{"formula": "B2 BaTe", "case": "P = 1.5 GPa", "xc": "PET-MAD-S 1.6 (machine-learned potential)", "lattice thermal conductivity at room temperature, averaged over x, y and z [W/(m·K)]": 2.386, "κ_l,avg (300 K, no isotope scattering) [W/(m·K)]": 2.403}
{"formula": "tetragonal BaSrF2Br2", "sg": "P4mm, No. 99", "xc": "DFT (r2SCAN)", "remark": "doubtful: two programs disagree under PBEsol", "lattice thermal conductivity at room temperature, averaged over x, y and z [W/(m·K)]": 1.813, "phonon thermal conductivity perpendicular to the c-axis at room temperature [W/(m·K)]": 2.146, "c-axis lattice thermal conductivity at room temperature [W/(m·K)]": 1.146, "κ_l,avg (300 K, no isotope scattering) [W/(m·K)]": 1.821}
{"formula": "AlN", "sg": "F-43m", "xc": "PET-OMat-S (machine-learned potential)", "lattice thermal conductivity at room temperature, averaged over x, y and z [W/(m·K)]": 278.2, "κ_l,avg (300 K, no isotope scattering) [W/(m·K)]": 278.6, "experiment": "AlN (P63mc): thermal conductivity = 260 W/(m K) (substrate ceramic)"}
{"formula": "BaCu2O2", "sg": "I41/amd", "xc": "PET-OMat-S (machine-learned potential)", "lattice thermal conductivity at room temperature, averaged over x, y and z [W/(m·K)]": 2.446, "phonon thermal conductivity perpendicular to the c-axis at room temperature [W/(m·K)]": 2.735, "c-axis lattice thermal conductivity at room temperature [W/(m·K)]": 1.868, "κ_l,avg (300 K, no isotope scattering) [W/(m·K)]": 2.459}
{"formula": "Cd2HgZnTe4", "sg": "P-4m2", "xc": "DFT-PBEsol", "remark": "doubtful: two programs disagree under PBEsol", "lattice thermal conductivity at room temperature, averaged over x, y and z [W/(m·K)]": 1.980, "c-axis lattice thermal conductivity at room temperature [W/(m·K)]": 1.558, "κ_l,avg (300 K, no isotope scattering) [W/(m·K)]": 1.999}
{"formula": "rhombohedral In2GaAlAs4", "sg": "R3m, No. 160", "xc": "PET-OMAD-S+D3(BJ) (machine-learned potential)", "lattice thermal conductivity at room temperature, averaged over x, y and z [W/(m·K)]": 12.64, "phonon thermal conductivity perpendicular to the c-axis at room temperature [W/(m·K)]": 14.24, "κ_l,avg (300 K, no isotope scattering) [W/(m·K)]": 12.68}
{"formula": "MgZnO2", "sg": "P-3m1", "case": "at 5 GPa", "xc": "DFT (r2SCAN)", "lattice thermal conductivity at room temperature, averaged over x, y and z [W/(m·K)]": 9.462, "phonon thermal conductivity perpendicular to the c-axis at room temperature [W/(m·K)]": 11.31, "c-axis lattice thermal conductivity at room temperature [W/(m·K)]": 5.768, "κ_l,avg (300 K, no isotope scattering) [W/(m·K)]": 9.728}
{"formula": "tetragonal GeSiC2", "sg": "P-4m2, No. 115", "case": "biaxially strained by +2.4% in the (001) plane", "xc": "PET-OMAD-S (machine-learned potential)", "lattice thermal conductivity at room temperature, averaged over x, y and z [W/(m·K)]": 185.1, "phonon thermal conductivity perpendicular to the c-axis at room temperature [W/(m·K)]": 198.6, "c-axis lattice thermal conductivity at room temperature [W/(m·K)]": 158.2, "κ_l,avg (300 K, no isotope scattering) [W/(m·K)]": 276.0}
{"formula": "Al2BP3", "sg": "P3m1", "case": "+2% uniaxial strain along [0001]", "xc": "PET-OMat-S (machine-learned potential)", "lattice thermal conductivity at room temperature, averaged over x, y and z [W/(m·K)]": 30.57, "phonon thermal conductivity perpendicular to the c-axis at room temperature [W/(m·K)]": 29.39, "c-axis lattice thermal conductivity at room temperature [W/(m·K)]": 32.93, "κ_l,avg (300 K, no isotope scattering) [W/(m·K)]": 30.67}
{"formula": "dolomite CaMgC2O6", "case": "uniaxial [0001] strain of +1%", "xc": "PET-OMAD-S (machine-learned potential)", "lattice thermal conductivity at room temperature, averaged over x, y and z [W/(m·K)]": 5.798, "phonon thermal conductivity perpendicular to the c-axis at room temperature [W/(m·K)]": 6.000, "c-axis lattice thermal conductivity at room temperature [W/(m·K)]": 5.395, "κ_l,avg (300 K, no isotope scattering) [W/(m·K)]": 5.829, "experiment": "unstrained CaMgC2O6 (dolomite, R-3): thermal conductivity = 5.5 W/(m K) (polycrystal, 298 K, average over crystal orientations), thermal conductivity = 4.7 W/(m K) (single crystal, in the basal plane, 298 K), thermal conductivity = 4.3 W/(m K) (single crystal, along c, 298 K)"}
{"formula": "BC8 Si", "case": "P = 3 GPa", "xc": "DFT-PBEsol", "remark": "doubtful: two programs disagree under PBEsol; metallic, and in good metals electrons carry most of the heat; the lattice part leaves out scattering by electrons, so may be too high", "lattice thermal conductivity at room temperature, averaged over x, y and z [W/(m·K)]": 11.63, "κ_l,avg (300 K, no isotope scattering) [W/(m·K)]": 11.76, "experiment": "Si (Ia-3) at ambient pressure: thermal conductivity = 20 W/(m K) (polycrystal, 300 K, measured total)"}
{"formula": "orthorhombic SiC", "sg": "Imm2, No. 44", "case": "biaxially strained by -1.6% in the (100) plane", "xc": "PET-OMat-S (machine-learned potential)", "lattice thermal conductivity at room temperature, averaged over x, y and z [W/(m·K)]": 244.9, "κ_l,avg (300 K, no isotope scattering) [W/(m·K)]": 265.4, "experiment": "unstrained SiC (4H, P63mc): thermal conductivity = 4.9 W/(cm K), or 490 W/(m K) (298 K, high purity)"}
{"formula": "GaAl2As3", "sg": "Imm2", "case": "at 1 GPa", "xc": "PET-OMat-S (machine-learned potential)", "lattice thermal conductivity at room temperature, averaged over x, y and z [W/(m·K)]": 39.38, "κ_l,avg (300 K, no isotope scattering) [W/(m·K)]": 39.82}
{"formula": "β-GaN", "case": "uniaxial [111] strain of +0.75%", "xc": "PET-OMat-S (machine-learned potential)", "lattice thermal conductivity at room temperature, averaged over x, y and z [W/(m·K)]": 183.0, "phonon thermal conductivity perpendicular to the c-axis at room temperature [W/(m·K)]": 184.2, "c-axis lattice thermal conductivity at room temperature [W/(m·K)]": 180.6, "κ_l,avg (300 K, no isotope scattering) [W/(m·K)]": 261.0, "experiment": "GaN (P63mc): thermal conductivity = 2 W/(cm K) (single crystal, 1e+18 carriers per cm³, in the basal plane, 298 K, n-type, laser flash); unstrained GaN (P63mc): thermal conductivity = 200 W/(m K) (along c); unstrained GaN (wurtzite, P63mc): thermal conductivity = 2.3 W/(cm K) (298 K)"}
{"formula": "cubic Hg4Te3Se", "sg": "P-43m, No. 215", "xc": "DFT-PBEsol", "remark": "metallic, and in good metals electrons carry most of the heat; the lattice part leaves out scattering by electrons, so may be too high", "lattice thermal conductivity at room temperature, averaged over x, y and z [W/(m·K)]": 0.821, "κ_l,avg (300 K, no isotope scattering) [W/(m·K)]": 0.822}
{"formula": "tetragonal Mg2SeTe", "sg": "I-42d, No. 122", "xc": "PET-MAD-S 1.6 (machine-learned potential)", "lattice thermal conductivity at room temperature, averaged over x, y and z [W/(m·K)]": 11.21, "phonon thermal conductivity perpendicular to the c-axis at room temperature [W/(m·K)]": 11.49, "c-axis lattice thermal conductivity at room temperature [W/(m·K)]": 10.65, "κ_l,avg (300 K, no isotope scattering) [W/(m·K)]": 11.80}
{"formula": "orthorhombic GaAl4Sb5", "sg": "Imm2, No. 44", "xc": "PET-MAD-S 1.6 (machine-learned potential)", "lattice thermal conductivity at room temperature, averaged over x, y and z [W/(m·K)]": 31.22, "κ_l,avg (300 K, no isotope scattering) [W/(m·K)]": 31.74}
{"formula": "orthorhombic HgSnAsSb", "sg": "I212121, No. 24", "xc": "DFT (r2SCAN)", "remark": "doubtful; metallic, and in good metals electrons carry most of the heat; the lattice part leaves out scattering by electrons, so may be too high", "lattice thermal conductivity at room temperature, averaged over x, y and z [W/(m·K)]": 0.578, "κ_l,avg (300 K, no isotope scattering) [W/(m·K)]": 0.579}
{"formula": "SnSi7", "sg": "P-43m", "xc": "DFT-PBEsol", "lattice thermal conductivity at room temperature, averaged over x, y and z [W/(m·K)]": 39.09, "κ_l,avg (300 K, no isotope scattering) [W/(m·K)]": 43.06}
{"formula": "rhombohedral Sc3AlN4", "sg": "R-3m, No. 166", "xc": "PET-MAD-S 1.6 (machine-learned potential)", "lattice thermal conductivity at room temperature, averaged over x, y and z [W/(m·K)]": 19.79, "phonon thermal conductivity perpendicular to the c-axis at room temperature [W/(m·K)]": 20.00, "c-axis lattice thermal conductivity at room temperature [W/(m·K)]": 19.35, "κ_l,avg (300 K, no isotope scattering) [W/(m·K)]": 19.79}
{"formula": "magnesite (MgCO3)", "case": "uniaxial [1-100] strain of -1.5%", "xc": "PET-OMat-S+D3(BJ) (machine-learned potential)", "lattice thermal conductivity at room temperature, averaged over x, y and z [W/(m·K)]": 17.93, "phonon thermal conductivity perpendicular to the c-axis at room temperature [W/(m·K)]": 17.93, "c-axis lattice thermal conductivity at room temperature [W/(m·K)]": 17.93, "κ_l,avg (300 K, no isotope scattering) [W/(m·K)]": 18.32, "experiment": "unstrained MgCO3 (magnesite, R-3c): thermal conductivity = 5.83 W/(m K), thermal conductivity = 5.84 W/(m K) (293 K), thermal conductivity = 5.82 W/(m K) (298 K, natural)"}
{"formula": "hexagonal MoN2", "sg": "P63/mmc, No. 194", "case": "uniaxial [11-20] strain of -2.4%", "xc": "PET-OMAD-S (machine-learned potential)", "lattice thermal conductivity at room temperature, averaged over x, y and z [W/(m·K)]": 101.6, "phonon thermal conductivity perpendicular to the c-axis at room temperature [W/(m·K)]": 95.15, "c-axis lattice thermal conductivity at room temperature [W/(m·K)]": 114.5, "κ_l,avg (300 K, no isotope scattering) [W/(m·K)]": 142.1}
{"formula": "orthorhombic SiSn", "sg": "Iba2, No. 45", "xc": "PET-MAD-S 1.6 (machine-learned potential)", "remark": "metallic, and in good metals electrons carry most of the heat; the lattice part leaves out scattering by electrons, so may be too high", "lattice thermal conductivity at room temperature, averaged over x, y and z [W/(m·K)]": 9.194, "κ_l,avg (300 K, no isotope scattering) [W/(m·K)]": 9.592}
{"formula": "rhombohedral MgCd3Te4", "sg": "R3m, No. 160", "xc": "PET-MAD-S 1.6 (machine-learned potential)", "lattice thermal conductivity at room temperature, averaged over x, y and z [W/(m·K)]": 4.621, "phonon thermal conductivity perpendicular to the c-axis at room temperature [W/(m·K)]": 5.102, "κ_l,avg (300 K, no isotope scattering) [W/(m·K)]": 4.705}